Hg₂Sc₂Y₂O (space group I4/mmm) by Boltzmann equation in the hybrid HSE06 (remark: without scattering by electrons; metallic, and in good metals electrons carry most of the heat; the lattice part leaves out scattering by electrons, so may be too high) => lattice thermal conductivity anisotropy ratio κ_max/κ_min at room temperature (BTE, HSE06) 2.13, phonon thermal conductivity κph in the direction where it is lowest, from the Boltzmann equation with HSE06 at room temperature 4.06 W/m·K, average κL at room temperature (HSE06, BTE) 7.11 W/m·K, κl,avg (HSE06, T = 300 K, grain size 20 nm) 2.58 W/m·K
LaPaS4 (space group R-3m) by r2SCAN => magnetic moment 0.00 μB/atom
Fe₂MgO₄ (space group Cmcm) by a learned potential, harmonic, on a structure that the potential relaxed and DFT didn't => frequency of the softest zone-centre optic mode with a machine-learning interatomic potential (negative when imaginary) 62 cm⁻¹, maximum phonon frequency at Γ from a machine-learned interatomic potential (no NAC) 666 cm⁻¹, lowest phonon frequency at cell-doubling wavevectors from a machine-learning potential (negative if imaginary) 44 cm⁻¹, MLIP minimum phonon frequency ω_min (negative if imaginary, otherwise 0) 0 cm⁻¹, phonon ω_max (MLIP) 677 cm⁻¹, average phonon frequency from a machine-learning interatomic potential 361 cm⁻¹
In₅MgS₈ (space group R3̄m), (0001) slab by r2SCAN => E_surf 0.30 J/m2
MoBi₆O₁₂ (space group R3̄) by r2SCAN => elastic shear modulus 28 GPa, E-modulus 73 GPa
Tl₂SeBr₄Cl₂ (space group I4/mmm) by HSEsol => cell volume per atom 28.8 Å^3/atom
AlTa₃ (space group Pm3̄n) by r2SCAN => formation enthalpy -0.15 eV per atom; vs experimental value: AlTa3 (phase not stated): formation enthalpy -37.2 kJ/mol (298 K, Knudsen effusion mass spectrometry)
orthorhombic GaNdO₃ by r2SCAN => cell volume per atom 11.6 Å^3/atom; vs experimental value: volume 11.44 Å³/atom (diffraction)
V₂Li₆O₇ (space group P1̄) by r2SCAN => fraction of the positive contribution to thermal expansion canceled by modes with negative Grüneisen parameters at room temperature (r2SCAN) 0.00 %, r2SCAN full-QHA average linear CTE at room temperature 17.9 10⁻⁶/K, adiabatic compression heating coefficient at room temperature calculated with the r²SCAN functional 4.38 K/GPa
GaBe₂CuTe₄ (space group I4̄), temperature: 300 by r2SCAN => κL,c(300 K) from DFT (r2SCAN) + phonon BTE 16.74 W/m·K
RuY₃ (space group Pnma) by PBEsol => cell volume per atom 25.7 Å^3/atom
Ruddlesden-Popper SnBa₂O₄ (space group I4/mmm), gap: HSE06, wavelength: 470, thickness: 500 by r2SCAN => calculated Kane energy parameter of the lowest vertical band-to-band transition 2.50 eV
InNb₈ (space group I4/mmm) by r2SCAN with the coupling to phonons => linear specific heat coefficient γel (r2SCAN, incl. any SOC correction) 42.68 mJ/(mol K²)
PrLaS₃ (space group Pnma) by r2SCAN+rVV10 => formation enthalpy -2.49 eV per atom
ZrY₂O₅ (space group Cmcm) by r2SCAN => formation enthalpy -3.80 eV per atom
Bi₂Sr₃BaO (space group I4mm) by AMSET without the carriers' screening of phonons (r2SCAN's bands fitted to HSE06's, with spin-orbit coupling) => POP share of the total hole scattering rate at 600 K (pure crystal) 96 %, ratio of the maximum p-type power factor along the best axis to the worst-axis power factor at the same carrier concentration (AMSET, 600 K) 27.1, peak thermoelectric power factor (PF) for holes along the most favorable axis calculated with AMSET at 600 K 7.4 μW/(cm K²), p-type conductivity at p = 10¹⁹ cm⁻³ and 600 K (AMSET) 62 S/cm, AMSET carrier mobility at a p-type doping level of 10¹⁹ cm⁻³ and T = 600 K 39 cm² V⁻¹ s⁻¹
Pb2Te3 (space group C2/c) by strained cells' levels (r2SCAN, without spin-orbit coupling) => valence-band deformation potential 1.7 eV
AlHg₂AgSe₄ (space group I4̄2m), (001) slab by r2SCAN+rVV10 => E_surf 0.25 J/m2
V₂Ti₂AlN₃ (space group P6₃/mmc) by r2SCAN, from the optical spectrum => Drude plasma frequency 1.76 eV
ZnSmAsO (space group P4/nmm), (102) slab by r2SCAN (remark: 4f levels left out) => valence band maximum below the vacuum level 3.88 eV
AgSmO₂ (space group R3̄m), (011̄2) slab by r2SCAN => E_surf 0.72 J/m2
SnMg₂GeP₄ (space group I4̄), temperature: 900, carriers: electrons, doping: 19 by AMSET, without screening, in r2SCAN with spin-orbit coupling => AMSET-predicted Seebeck coefficient α at 900 K for 10¹⁹ cm⁻³ electron doping -503 uV/K
In₂GeS (space group I4̄2d) by AMSET without the carriers' screening of phonons (r2SCAN's bands fitted to HSE06's, with spin-orbit coupling) => POP share of the total hole scattering rate at room temperature (pure crystal) 87 %, ratio of the maximum p-type power factor along the best axis to the worst-axis power factor at the same carrier concentration (AMSET, 300 K) 1.3, peak thermoelectric power factor (PF) for holes along the most favorable axis calculated with AMSET at room temperature 34.3 μW/(cm K²), p-type conductivity at p = 10¹⁹ cm⁻³ and 300 K (AMSET) 39 S/cm, AMSET carrier mobility at a p-type doping level of 10¹⁹ cm⁻³ and T = 300 K 24 cm² V⁻¹ s⁻¹
NbInO₄ (space group P2/c), gap: HSE06, wavelength: 589, thickness: 500 by an independent-particle absorption spectrum (r2SCAN, shifted to HSE06's gap) => calculated absorption onset relative to the band gap 0.20 eV, RI at 589 nm 2.18, Δn at 589 nm 0.092
hexagonal InYO₃ (space group P6₃cm) by perturbation theory (r2SCAN) => electronic contribution to the dielectric constant as entered in AMSET 4.1
ZnCd₂MgTe₄ (space group I4̄) by r2SCAN+rVV10 => density 5.23 g/cm^3, energy relative to competing phases 7 meV/atom, crystal binding energy relative to isolated atoms 2.65 eV per atom
Sn7GeO16 (space group Immm) by derived from AMSET without the carriers' screening of phonons (r2SCAN's bands fitted to HSE06's, with spin-orbit coupling), and from the phonons' Boltzmann equation (r2SCAN) => maximum n-type thermoelectric figure of merit at 900 K (κL scaled from 300 K) 0.0292
β-TiAl₂O₅ (space group Cmcm) by r2SCAN => MFP below which phonons contribute 50% of κ_lat at room temperature (r²SCAN, BTE) 88.9 nm, four-phonon scattering fraction for heat-carrying modes at room temperature from the Boltzmann transport equation with r2SCAN 8.0 %
AgErTe₂ (space group P3m1), (101̄0) slab by r2SCAN+rVV10 => E_surf 0.52 J/m2
Sn₄TiO₁₀ (space group P1̄) by Boltzmann equation in r2SCAN => lattice thermal conductivity anisotropy ratio κ_max/κ_min at room temperature (BTE, r2SCAN) 1.33, minimum over directions of the lattice thermal conductivity κl at room temperature from r2SCAN Boltzmann transport 16.56 W/m·K, r2SCAN BTE mode-averaged phonon linewidth normalized by frequency at room temperature 1.23 %, directionally averaged lattice contribution to the thermal conductivity at room temperature (DFT, r2SCAN) 19.3 W/m·K
V₅C₂ (space group C2/m), (201̄) slab by r2SCAN => work function 4.67 eV
CaC2O2N2 (space group Cc) by r2SCAN+rVV10 => magnetic moment 0.00 μB/atom